Simulation summary

- zinc-blende aluminum antimonide: r²SCAN+rVV10 cohesive energy 3.51 eV per atom [measured: cohesive energy 652 kJ/mol (heats of formation)]
- ZrSnS3 (space group Pnma): r²SCAN0 calculated least direct gap 2.54 eV [measured: band gap 1.16 eV (powder, optical measurement)]
- Ce3Ga3Ge2O10S3 (space group P-62c): optB86b-vdW net moment 0.14 μB per atom
- γ-copper(I) bromide: HSE06 hybrid DFT static permittivity 6.6 [measured: static permittivity 7.9 (sphalerite)]
- KPb2Cl5 (space group P21/c): MS2 (remark: it relaxed far from the starting structure) calculated least direct gap 4.04 eV [measured: band gap 4.79 eV (monoclinic)]
- Cs3Nb2AsSe11 (space group Cc): revPBE+D3 volume 30.4 Å³ per atom [measured: volume 31.08 Å³/atom (diffraction)]
- rock-salt silver bromide: optB88-vdW calculated band gap 0.62 eV [measured: band gap 2.8 eV]
- zinc-blende mercury telluride: B3LYP (remark: without LO-TO splitting) top optical phonon 90 cm⁻¹ [measured: HgTe (zinc blende, F-43m): highest zone-centre phonon 116 cm⁻¹ (film, 1.5 K, resonant Raman scattering)]
- lacunar spinel GaMo4S8 (space group F-43m), on the r2SCAN structure: HSE06 hybrid DFT calculated band gap 0.85 eV
- Sr2CaWO6 (space group P21/c): r²SCAN+D4 lattice constant a 5.749 Å, lattice constant b 5.860 Å, lattice constant c 10.005 Å, cell angle β 125.23 degrees [measured: a = 5.77, b = 5.854 Å (powder X-ray diffraction, on the paper's own axes)]
- alpha-potassium lutetium tungstate: r²SCANh energy of formation -2.74 eV per atom
- Ba2In2Se5 (space group Pbca), on the r2SCAN+rVV10 structure: B3LYP calculated least direct gap 2.70 eV
- cryolite (sodium aluminum fluoride): B3LYP energy of formation -3.43 eV per atom [measured: formation enthalpy -3297 kJ/mol, or -3.417 eV/atom (cryolite, monoclinic, 298 K)]
- K2CuNbS4 (space group Fddd): DFT (PBE) volume 27.5 Å³ per atom [measured: volume 26.50 Å³/atom (diffraction)]
- α-tin monoselenide, on the r2SCAN+rVV10 structure: G0W0 from PBE calculated least direct gap 1.34 eV [measured: smallest direct gap 1.07 eV (orthorhombic (GeS-type, Pnma), single crystal, 20 K, photoreflectance)]
- Fe2MnSi (space group Fm-3m): DFT-LDA spin moment of Fe 0.44 μB, spin moment of Mn 2.29 μB [measured: ordered moment 2.3 μB (L2_1 full Heusler, for Mn, neutron diffraction)]
- EuZnGeS4 (space group Fddd): revPBE+D3 energy of formation -1.03 eV per atom
- hexagonal InGaO3 (space group P63/mmc), on the r2SCAN structure: CAM-B3LYP calculated least direct gap 6.59 eV [measured: InGaO3 (β-Ga2O3 type, C2/m): band gap 3.3 eV (approximate)]
- BaHo2ZnO5 (space group Pnma): PBE0 electronic permittivity 3.98
- Laves phase CsBi2 (space group Fd-3m): r²SCAN+D3 lattice constant a 9.698 Å [measured: a = 9.76 Å (C15 Cu2Mg type)]
- PrNi5 (space group P6/mmm): AM05 (remark: 4f moments left out) net moment 0.22 μB per atom
- auricupride (Cu3Au): r²SCAN+D4 isotropic shear modulus 54.4 GPa, isotropic Young's modulus 147 GPa, isotropic Poisson's ratio 0.354, elastic constant C11 210 GPa, elastic constant C12 148 GPa, elastic constant C13 148 GPa [measured: C11 190.7 GPa (fcc, single crystal, ordered), C12 135 GPa (L1_2, single crystal, 298 K); Cu3Au (fcc, Fm-3m): Young's modulus 114.74 GPa (polycrystal)]
- phenacite-type zinc germanate: HSE06 hybrid DFT calculated least direct gap 4.05 eV [measured: band gap 4.68 eV]
- K3Cu3Th2S7 (space group Cmcm): optB86b-vdW volume 23.1 Å³ per atom [measured: K3Cu3Th2S7 (Pbcn): volume 23.32 Å³/atom (273 K, diffraction)]
- rutile-type chromium dioxide: HSE06 hybrid DFT net moment 0.67 μB per atom [measured: saturation moment per atom 0.69 μB (0 K)]
- cubic strontium fluoride: revTPSS isotropic shear modulus 35.7 GPa, isotropic Young's modulus 90.9 GPa, isotropic Poisson's ratio 0.275, elastic constant C11 119 GPa, elastic constant C12 41.3 GPa, elastic constant C13 41.3 GPa [measured: shear modulus 35 GPa, Young's modulus 89.91 GPa (single crystal), Poisson's ratio 0.29, C11 125 GPa (single crystal, 298 K, adiabatic), C12 45 GPa (cubic, single crystal, 298 K)]
- ZrSe3 (space group P21/m): BLYP (remark: it relaxed far from the starting structure) energy of formation -1.05 eV per atom
- sursassite (Mn2Al3Si3O11(OH)3): r²SCAN+D4 isotropic shear modulus 85.4 GPa, isotropic Young's modulus 215 GPa, isotropic Poisson's ratio 0.258, elastic constant C11 238 GPa, elastic constant C12 96.6 GPa, elastic constant C13 87.9 GPa
- zinc-blende copper iodide: optB86b-vdW volume 27.3 Å³ per atom [measured: volume 29.08 Å³/atom (diffraction)]
- wakefieldite (yttrium orthovanadate): HSE06 hybrid DFT (remark: without LO-TO splitting) top optical phonon 938 cm⁻¹ [measured: highest zone-centre phonon 890 cm⁻¹ (spontaneous Raman)]
- rutile germania (space group P42/mnm): revPBE+D3 bulk modulus 217 GPa [measured: bulk modulus 265 GPa (rutile)]
- rock-salt LiCl (space group Fm-3m): revPBE+D3 (remark: of the electrons alone, at long wavelengths) refractive index 1.74, birefringence 0.000 [measured: refractive index 1.662 (at 589.3 nm, immersion method)]